DFT results

* LiO5Pb2Ta [P4mm]: HSE06 hybrid DFT theoretical lowest direct bandgap 3.19 eV
* Na2O3Pb2 [I213]: r2SCAN meta-GGA theoretical lowest direct bandgap 1.69 eV
* O4PbS [Cmcm]: HSE06 hybrid DFT theoretical lowest direct bandgap 5.94 eV
* phenakite-type GaLiO4Si: r2SCAN meta-GGA theoretical lowest direct bandgap 4.92 eV
* 3R-CuInO2: r2SCAN meta-GGA theoretical lowest direct bandgap 1.18 eV
* GaO4YZn [R3m]: HSE06 hybrid DFT theoretical lowest direct bandgap 4.27 eV, crystal density 5.55 g cm⁻³, ΔE vs. competing phases 42 meV per atom
* Cl2Cs2O4Os [C2]: HSE06 hybrid DFT theoretical lowest direct bandgap 1.79 eV
* β-AlLi5O4: HSE06 hybrid DFT theoretical lowest direct bandgap 6.82 eV, crystal density 2.27 g cm⁻³, ΔE vs. competing phases -20 meV per atom [experiment: AlLi5O4 (phase not stated): density 2.22 g/cm³]
* AlLuO3 [Pnma]: HSE06 hybrid DFT theoretical lowest direct bandgap 7.74 eV, crystal density 8.36 g cm⁻³, ΔE vs. competing phases 15 meV per atom [experiment: density 8.34 g/cm³ (perovskite, single crystal)]
* Gd2CI2 [P-3m1]: r2SCAN+rVV10 theoretical lowest direct bandgap 0.80 eV
* NO2SrTa [Cc]: HSE06 hybrid DFT theoretical lowest direct bandgap 2.43 eV, crystal density 7.95 g cm⁻³, ΔE vs. competing phases -39 meV per atom [experiment: NO2SrTa (perovskite, I4/mcm): optical gap 2.1 eV (powder, 298 K, diffuse reflectance onset)]
* OSSn2 [Pmc21]: optB86b-vdW theoretical lowest direct bandgap 0.82 eV
* CrLiTe2 [P-3m1]: HSE06 hybrid DFT theoretical lowest direct bandgap 1.18 eV
* CsKTa2Se6 [Cm]: HSE06 hybrid DFT theoretical lowest direct bandgap 0.32 eV
* Tl3FeF6 [P21/c]: r2SCAN+U theoretical lowest direct bandgap 3.16 eV
* CsHgCl2F [I4/mcm]: HSE06 hybrid DFT theoretical lowest direct bandgap 2.07 eV
* K3S3Sb [R3c]: HSE06 hybrid DFT theoretical lowest direct bandgap 3.52 eV
* F4O2Ra3 [C2/m]: HSE06 hybrid DFT theoretical lowest direct bandgap 5.16 eV
* Br6In2Zr [I4/m]: HSE06 hybrid DFT theoretical lowest direct bandgap 3.24 eV
* Mg(OH)2·2H2O [I-4m2]: r2SCAN+D3 theoretical lowest direct bandgap 5.64 eV
* Cl3GeRb [P21/m]: HSE06 hybrid DFT theoretical lowest direct bandgap 4.63 eV [experiment: optical gap 3.9 eV (powder, UV-visible absorption edge)]
* thiospinel Co2S4Zn: HSE06 hybrid DFT theoretical lowest direct bandgap 2.50 eV
* FeO2Tl [I-42d]: HSE06 hybrid DFT theoretical lowest direct bandgap 3.30 eV
* Mg3O8 [R-3m]: HSE06 hybrid DFT theoretical lowest direct bandgap 0.10 eV